DFT results

Experimentally, unstrained Fe3C (Pnma) has a volume of 9.67 Å³/atom (80 K, diffraction). We ran DFT (PBEsol) on Fe3C (space group Pnma, #62) (+1.5% (100) biaxial strain) and found that its V/N is 9 Å3/atom.
We ran DFT (PBE) on NbMo2 (space group I4/mmm, #139) and found that its V/N is 16 Å3/atom.
When Zn2SSe (space group R3m) is calculated with DFT (PBE), the V/N is 22 Å3/atom.
We ran DFT (PBE) on NbW (space group Cmmm, #65) (under 12 GPa pressure) and found that its V/N is 16 Å3/atom.